First-principles data

crystal & space group & system & method & remark & volume [Å³/atom] & measured \\
\hline
InGaTe2 & P-6m2 & - & PBE+D3(BJ) & - & 32.4 & - \\
ordered In$_{0.5}$Al$_{0.5}$P$_{0.5}$Sb$_{0.5}$ & Pmm2 & - & GGA-PBEsol & - & 27.0 & - \\
NiPt$_{3}$Si$_{4}$ & Pm & +2% (100) biaxial strain & GGA-PBE & - & 14.9 & - \\
Cr6ZnGeC2 & P4/mmm & - & MACE-MPA-0 (machine-learned potential) & - & 11.4 & - \\
ordered Sn$_{0.25}$Ge$_{0.75}$S$_{0.25}$Se$_{0.75}$ & R3m & - & GGA-PBE & - & 24.0 & - \\
AlCu & R$\bar{3}$m & -3% (0001) biaxial strain & MACE-MPA-0 (machine-learned potential) & - & 13.1 & unstrained AlCu (C2/m): volume 14.03 Å³/atom (diffraction) \\
ramsdellite MnO$_{2}$ & Pnma & +3% (001) biaxial strain & GGA-PBE & - & 10.4 & unstrained MnO2 (Pnma): volume 9.96 Å³/atom (diffraction) \\
AuCu2AsSe3S & Cm & +1.5% uniaxial strain along [001] & GGA-PBE & - & 22.8 & - \\
ordered Sn$_{0.5}$Ge$_{0.5}$Te & P4/mmm & +1% (001) biaxial strain & PET-OMat-S (machine-learned potential) & - & 30.6 & - \\
NbPtS$_{4}$ & P2/m & P = 6 GPa & TPSS & - & 17.7 & - \\
La$_{2}$ScO$_{2}$ & I4/mmm & - & GGA-PBEsol & doubtful: a missing or small moment may come from starting with too little spin, or none & 25.9 & - \\
trigonal Te & P3221 & - & PET-MAD-S 1.6 (machine-learned potential) & - & 36.5 & volume 33.99 Å³/atom (diffraction) \\